Calculated properties

Ge
functional: HSE06
lattice parameter along the a axis: 5.685 Å
measured: a = 5.658 Å (diamond, table headed low temperature)

CoPS₃ in C2/m, No. 12
functional: r²SCAN+D4
remark: in its own antiferromagnetic order
magnetization M: 0.00 Bohr magnetons per atom

ScAlO₃ perovskite in Pnma, No. 62
functional: HSE06
calculated band gap E_g: 6.60 eV

rock salt SrO in Fm3̄m, No. 225
functional: vdW-DF3-opt2
compression modulus: 93 GPa
measured: bulk modulus = 91.2 GPa

chalcopyrite CuAlSe2 in I-42d
functional: r²SCAN+D4
average volume per atom: 21.4 Å^3/atom
measured: volume = 21.54 Å³/atom (diffraction)

Cs2SO4 in Pnma
functional: HSE06
calculated band gap E_g: 6.83 eV

rock salt YbS
functional: PBE0
average volume per atom: 23.2 Å^3/atom
measured: volume = 22.87 Å³/atom (diffraction)

α-BaZn2As2 in Pnma
functional: AM05
lattice parameter along the a axis: 9.910 Å
lattice parameter b: 4.221 Å
unit-cell edge length c: 10.780 Å
measured: a = 10.01, b = 4.246, c = 10.91 Å (diffraction, on the paper's own axes)

matlockite-type PbBrF
functional: PBE0, Reuss's bound, as under hydrostatic pressure
compression modulus: 17 GPa

B20 FeGe in P2₁3, No. 198
functional: LDA
lattice parameter along the a axis: 4.537 Å
measured: a = 4.701 Å (cubic B20, 290 K)

rock salt CsF, based on the r2SCAN crystal structure
functional: diffusion Monte Carlo
cohesive energy E_coh: 3.64 eV atom⁻¹
measured: cohesive energy = 711 kJ/mol (heats of formation)

HfGeO₄ in I4₁/a, No. 88
functional: r²SCANh
isotropic shear modulus: 108 GPa
Young's modulus of a randomly oriented polycrystal: 284 GPa
polycrystalline Poisson's ratio ν: 0.307
elastic stiffness constant C11: 456 GPa
elastic stiffness constant C12: 188 GPa
elastic stiffness constant C13: 148 GPa

ZnAl₂O₄ spinel in Fd3̄m, No. 227
functional: optB86b-vdW
elastic stiffness constant C33: 285 GPa
elastic stiffness constant C44: 140 GPa
elastic stiffness constant C66: 140 GPa
measured: C44 = 139 GPa (spinel, single crystal, 298 K, Brillouin scattering)

C15 LaAl₂
functional: HSE06
isotropic shear modulus: 49.4 GPa
Young's modulus of a randomly oriented polycrystal: 120 GPa
polycrystalline Poisson's ratio ν: 0.217
elastic stiffness constant C11: 151 GPa
elastic stiffness constant C12: 30.8 GPa
elastic stiffness constant C13: 30.8 GPa
measured: C11 = 144 GPa

chalcopyrite CuInSe₂
functional: optB86b-vdW
isotropic shear modulus: 20.3 GPa
Young's modulus of a randomly oriented polycrystal: 54.6 GPa
polycrystalline Poisson's ratio ν: 0.343
elastic stiffness constant C11: 73.3 GPa
elastic stiffness constant C12: 49.8 GPa
elastic stiffness constant C13: 50.0 GPa
measured: shear modulus = 21.81 GPa (polycrystal, 295 K, from pulse-echo speeds of sound), Young's modulus = 68.8 GPa (chalcopyrite, ultrasound), Poisson's ratio = 0.35 (polycrystal, 295 K, from pulse-echo speeds of sound)

K₂Hg₃Sn₂S₈ in Aea2, No. 41
functional: BEEF-vdW
average volume per atom: 30.2 Å^3/atom
measured: volume = 27.20 Å³/atom (293 K, diffraction)

Ba2YCu3O7 in Pmmm
functional: MS2
remark: without LO-TO splitting
highest phonon wavenumber at q = 0 (without LO–TO splitting): 586 cm-1

B2 ScCu
functional: AM05
average volume per atom: 16.6 Å^3/atom
measured: volume = 17.26 Å³/atom (diffraction)

NaCl-type RbI
functional: BLYP
elastic stiffness constant C33: 17.6 GPa
elastic stiffness constant C44: 3.3 GPa
elastic stiffness constant C66: 3.3 GPa
measured: C44 = 2.92 GPa (NaCl structure, single crystal, 4.2 K, adiabatic)

Ba2SmInSe5 in Cmc21, on the r2SCAN+rVV10 structure
functional: PBEsol-1/2
remark: 4f levels left out
calculated band gap E_g: 2.08 eV

chalcocyanite (CuSO₄)
functional: PBE
calculated band gap E_g: 0.49 eV

defect chalcopyrite ZnGa2S4 in I-4
functional: RPBE
heat of formation: -0.70 eV atom⁻¹

rock-salt YS in Fm-3m
functional: MS2
isotropic shear modulus: 47.1 GPa
Young's modulus of a randomly oriented polycrystal: 122 GPa
polycrystalline Poisson's ratio ν: 0.298
elastic stiffness constant C11: 250 GPa
elastic stiffness constant C12: 26.3 GPa
elastic stiffness constant C13: 26.3 GPa
measured: shear modulus = 48.88 GPa (single crystal, isotropic average of ultrasonic single-crystal elastic constants), Young's modulus = 125.5 GPa (single crystal, isotropic average of ultrasonic single-crystal elastic constants), Poisson's ratio = 0.284 (single crystal, isotropic average of ultrasonic single-crystal elastic constants), C11 = 250 GPa, C12 = 20 GPa

Ag₂MoI₄O₁₄ in C2/c, No. 15
functional: HSE06
average volume per atom: 15.4 Å^3/atom
measured: volume = 14.80 Å³/atom (293 K, diffraction)

CdCl2-type CoCl2 in R-3m
functional: PBE+D3
remark: D3 may have made this false
lattice parameter along the a axis: 3.497 Å
unit-cell edge length c: 17.219 Å
measured: a = 3.553, c = 17.41 Å (CdCl2 type, 298 K)

omega-WB₂
functional: r²SCAN0
heat of formation: -0.33 eV atom⁻¹

rock-salt HfC in Fm-3m
functional: OFR2
average volume per atom: 12.4 Å^3/atom

Li₂Mo₂O₅(SeO₃)₂ in Pmn2₁, No. 31
functional: PBE+U
heat of formation: -1.76 eV atom⁻¹

half-Heusler HfPdSn in F4̄3m, No. 216
functional: optB86b-vdW
average volume per atom: 21.0 Å^3/atom
measured: volume = 20.83 Å³/atom (diffraction)

pyrochlore-type La₂Zr₂O₇
functional: r²SCANh
calculated direct band gap: 5.45 eV

K3YF6 in P21/c
functional: r²SCAN+D4
remark: the highest polar mode's
Γ-point TO mode frequency: 416 cm-1

Cs₂AgSbCl₆ double perovskite
functional: optB86b-vdW
average volume per atom: 30.2 Å^3/atom
measured: volume = 30.32 Å³/atom (213 K, diffraction)